Calculated properties

YScO4 (space group #8), at 3 GPa by r2SCAN+D3(BJ)-ATM => volume 11.5 Å³/atom
ordered ScSe0.5S0.5 (space group #160) by DFT (r2SCAN) => volume 19.0 Å³/atom
ordered LaHf0.5Zr0.5NO2 (space group #5) by SevenNet-0 (machine-learned potential) => volume 14.3 Å³/atom
Bi2O2S (space group #58), at 8 GPa by mBEEF => volume 16.4 Å³/atom
SrLa2 (space group #139) by DFT (r2SCAN) => volume 42.5 Å³/atom
ScAgSe2 (space group #160) by DFT-LDA => volume 22.2 Å³/atom
Ir2Al3 (space group I4/mmm) by DFT (PBEsol) => volume 13.9 Å³/atom
TaSnSe2 (space group P-6m2), -1.5% uniaxial strain along [1-100] by hybrid DFT (HSE06) => volume 23.1 Å³/atom
Cs3ClBr2 (space group #164) by DFT (r2SCAN) => volume 46.9 Å³/atom
Ga2AlBN4 (space group #111), ε_biax = -0.75% in the (001) plane by DFT (PBEsol) => volume 9.5 Å³/atom
ZnGa2SnN4 (space group #25) by DFT-LDA => volume 12.1 Å³/atom
TaRu4Al3 (space group P4/mmm) by MS0 => volume 13.8 Å³/atom
SrPtAgGe2 (space group F222) by MACE-MPA-0 (machine-learned potential) => volume 21.0 Å³/atom
ordered Si0.5Ge0.5 (space group #44), ε_biax = -1.6% in the (001) plane by DFT (PBEsol) => volume 22.0 Å³/atom
BaPdLi2 (space group R-3m) by r2SCAN+SOC => volume 25.4 Å³/atom
Cs2BaCl4 (space group #139) by DFT (PBEsol) => volume 42.7 Å³/atom
SrMgTl2 (space group #225) by DFT (r2SCAN) => volume 28.3 Å³/atom
MgHg2Zn3Te6 (space group #156) by DFT (PBEsol) => volume 31.0 Å³/atom
TaWMo2N4 (space group #164), at 12 GPa by DFT-LDA => volume 9.6 Å³/atom
TaWV2Ge2 (space group P4mm) by OFR2 => volume 14.7 Å³/atom
MnAl2Pd9 (space group #164) by DFT (r2SCAN) => volume 14.6 Å³/atom
In2Te5 (space group #12), [010] axis strained uniaxially by +2.25% by rVV10 => volume 35.8 Å³/atom [measured: unstrained In2Te5 (C2/c): volume = 35.19 Å³/atom (diffraction)]
Rb2CaMgAs2 (space group #115) by vdW-DF-cx => volume 31.3 Å³/atom
LiCuSc2Se4 (space group #121) by DFT (r2SCAN) => volume 25.2 Å³/atom
Ca4Zr3PbO12 (space group Im-3m) by DFT (PBEsol) => volume 14.0 Å³/atom
Sr2IrCoSi2 (space group P-4m2) by DFT (PBEsol) => volume 22.7 Å³/atom
W2B (space group #140), ε_biax = +1.5% in the (110) plane by OFR2 => volume 12.4 Å³/atom [measured: unstrained W2B (I4/mcm): volume = 12.26 Å³/atom (diffraction)]
ordered CdPbS0.5Te1.5 (space group #156) by DFT (r2SCAN) => volume 38.0 Å³/atom
NaNbSe2 (space group P63/mmc) by PET-OMAD-S (machine-learned potential) => volume 20.0 Å³/atom [measured: volume = 20.10 Å³/atom (diffraction)]
TiMoRu3Co3 (space group P-4m2) by BLYP => volume 13.5 Å³/atom
AsSe4SF (space group P1) by r2SCAN+D3(BJ) => volume 25.4 Å³/atom
TaW3 (space group #10) by DFT (r2SCAN) => volume 16.3 Å³/atom